Simulation summary

Within DFT (PBE), NbBGe₂ (R3m, rhombohedral) (at 20 GPa) is found to have a calculated band gap of 0.00 eV.

Within DFT (PBE), InGaAl₂Sb₄ (indium gallium aluminum antimonide) (P4̄m2, tetragonal) is found to have a calculated band gap of 0.28 eV.

Within GW (G₀W₀@PBE), ordered Hf₀.₅Zr₀.₅O₂ (Pmmn, orthorhombic) (+1% uniaxial strain along [100]) is found to have a calculated band gap of 5.82 eV.

Within r2SCAN0, tetragonal Ba₂CoSi₂O₇ (spins alternating (100) planes) is found to have a calculated band gap of 5.62 eV.

Within DFT (PBE), lanthanum indate (P3m1, trigonal) is found to have a calculated band gap of 1.68 eV.

Within DFT (LDA), ordered PtSi₀.₂₅Ge₀.₇₅ (I4mm, tetragonal) is found to have a calculated band gap of 0.00 eV.

Within DFT (r2SCAN), a 2D form of Nb₂CS₂ (+2% uniaxial strain along a shortest lattice vector) is found to have a calculated band gap of 0.00 eV.

PtNiSi₂ (platinum nickel silicide) (Pmn2₁, orthorhombic) (-2.4% biaxial strain in the (001) plane) was studied in DFT (PBE), where its calculated band gap equals 0.00 eV.

In the lab, unstrained SiC (4H, P63mc) shows a band gap of 3.27 eV. 4H-silicon carbide (+3% biaxial strain in the (0001) plane) was studied in PBE+D3, where its calculated band gap equals 2.01 eV.

Within rev-vdW-DF2, PbZnSSe (P3m1, trigonal) (-1.5% uniaxial strain along [0001]) is found to have a calculated band gap of 0.22 eV.

Within DFT (LDA), intermetallic Au₃InSn₄ (P3̄m1, trigonal) (-2.25% biaxial strain in the (11-20) plane, other dimensions held) is found to have a calculated band gap of 0.00 eV.

Within hybrid DFT (HSE06), In₂Ga₂P₃As (R3m, rhombohedral) (+3% uniaxial strain along [0001], other dimensions held) is found to have a calculated band gap of 0.74 eV.

Sr₂TiReO₆ (strontium titanium rhenium oxide) (Fm3̄m, cubic) was studied in DFT (PBE), where its calculated band gap equals 0.00 eV.

In experiments on unstrained SiO2 (quartz, P3121), the band gap is 9.0 eV (approximate). Within GLLB-SC, high quartz (silicon dioxide) (+1.2% biaxial strain in the (10-10) plane) is found to have a calculated band gap of 9.71 eV.

Within DFT (LDA), AgCu2In (F-43m) (at 2 GPa) is found to have a calculated band gap of 0.00 eV.

PtPdGeSi (Pmc21) was studied in PBE+SOC, where its calculated band gap equals 0.00 eV.

Within WC, ordered Sn₀.₃₁₂₅Ge₀.₄₃₇₅Si₀.₂₅ (P3m1, trigonal) (+3% shear strain between [1-100] and [11-20]) is found to have a calculated band gap of 0.00 eV.

Within hybrid DFT (HSE06), KScTi₂O₆ (potassium scandium titanium oxide) (I4̄2m, tetragonal) is found to have a calculated band gap of 3.50 eV.

Measurements on unstrained HgGa2Se4 (defect chalcopyrite, I-4) find a band gap of 1.95 eV (298 K). defect chalcopyrite HgGa2Se4 (I-4) (+2% biaxial strain in the (001) plane, other dimensions held) was studied in DFT (r2SCAN), where its calculated band gap equals 1.29 eV.

As measured, unstrained TaRuSi (Ima2) has a band gap of 0 eV (a metal, no gap). Within DFT (r2SCAN), TaRuSi (Ima2) (+1% biaxial strain in the (001) plane) is found to have a calculated band gap of 0.00 eV.

Sr₂TiSnO₆ (strontium titanium tin oxide) (P4/mmm, tetragonal) was studied in DFT (PBE) (remark: doubtful), where its calculated band gap equals 1.90 eV.

InB₂N₃ (Cmc2₁, orthorhombic) was studied in PBE0@PBE, where its calculated band gap equals 2.75 eV.

As measured, unstrained Sc2O3 (Ia-3) has a band gap of 6.3 eV. Within DFT (r2SCAN), scandium(III) oxide (R3m, rhombohedral) (+1.2% uniaxial strain along [11-20]) is found to have a calculated band gap of 3.44 eV.

intermetallic LuAu₃Al₇ (R3̄c, rhombohedral) (-0.5% uniaxial strain along [11-20]) was studied in DFT (r2SCAN), where its calculated band gap equals 0.00 eV.